Fe4Pt4NiPd3 (space group P1, no. 1) by PBE -> average volume per atom 14.2 Å3/atom
L10 MnGa by PET-OMat-S (machine-learned potential) -> average volume per atom 13.5 Å3/atom
Nb2AsP (space group Imm2, no. 44) by PBEsol -> average volume per atom 16.3 Å3/atom
spinel magnesium scandium sulfide by r2SCAN -> average volume per atom 21.7 Å3/atom [lab value: volume = 21.43 Å³/atom (diffraction)]
Zn2SnSiO6 (space group R3, no. 146) by rigid-ion Morse (force field) -> average volume per atom 9.9 Å3/atom
purple plague (AuAl2) (space group Fm-3m) by PBEsol -> average volume per atom 18.0 Å3/atom [lab value: volume = 18.00 Å³/atom (diffraction)]
Ta2O5 (space group C2/m) by LDA -> average volume per atom 13.2 Å3/atom [lab value: Ta2O5 (Pmmm): volume = 12.73 Å³/atom (diffraction)]
ThPd2Si2 (space group I4/mmm, no. 139) by r2SCAN -> average volume per atom 17.8 Å3/atom
TiNbN2 (space group I41/amd, no. 141) by PBE -> average volume per atom 10.2 Å3/atom
molybdenum by LDA -> average volume per atom 15.1 Å3/atom [lab value: volume = 15.59 Å³/atom (diffraction)]
hexagonal lanthanum chloride (space group P63/m, no. 176) by vdW-DF-cx -> average volume per atom 26.1 Å3/atom
hexagonal Ni3Sn by PBEsol -> average volume per atom 12.4 Å3/atom [lab value: volume = 12.89 Å³/atom (diffraction)]
W3MoS4Se4 (space group Pm, no. 6) by MACE-MPA-0+D3(BJ) (machine-learned potential) -> average volume per atom 19.1 Å3/atom
Cd2SeTe (space group P3m1) by PBE -> average volume per atom 32.7 Å3/atom
SnGeSe3S (space group Pm, no. 6) by LDA -> average volume per atom 22.4 Å3/atom
HfCoNiSi2 (space group I-4m2, no. 119) by PBE -> average volume per atom 13.6 Å3/atom
In2GaAlN4 (space group Pm, no. 6) by GFN1-xTB (tight binding) -> average volume per atom 14.7 Å3/atom
chalcopyrite cadmium germanium arsenide (space group I-42d, no. 122) by LDA -> average volume per atom 24.3 Å3/atom
TaNb3P4 (space group C2, no. 5) by PBEsol -> average volume per atom 15.5 Å3/atom
Pb2TiSnO6 (space group I4mm, no. 107) by PBE -> average volume per atom 14.9 Å3/atom
Pt2GeSi (space group Pmn21, no. 31) by PBE -> average volume per atom 16.1 Å3/atom
MnSe (space group Fm-3m) by LDA -> average volume per atom 16.6 Å3/atom [lab value: MnSe (P63mc): volume = 24.70 Å³/atom (diffraction)]
WMoN (space group I41md, no. 109) by MACE-MPA-0 (machine-learned potential) -> average volume per atom 12.2 Å3/atom
PbSn3O8 (space group Cmmm, no. 65) by PBEsol -> average volume per atom 12.6 Å3/atom